Calculated properties

r2SCAN+D3(BJ) run on BrEuO (P4/nmm), +0.8% axial strain in the [001] direction finished: density of states within about 0.2 eV of the Fermi level = 0.449 states/eV per atom, spin polarisation near the Fermi level = 99.94 %, largest spin moment on one atom = 5.934 μB, energy relative to the unstrained cell = -0.019 meV/atom, uniaxial stress, positive in tension = 0.139 GPa
LDA run on C₄Cl₃CoO₄Si (R3), at 1.5 GPa finished: calculated smallest direct gap = 3.887 eV
SevenNet-0 (machine-learned potential) run on FeSn2 (Fddd) finished: volume = 18.7 Å³/atom; vs experiment: FeSn2 (I4/mcm): volume = 18.97 Å³/atom (diffraction)
GAM run on TiNbNi2Cu (Ama2) finished: formation energy = -0.01 eV/atom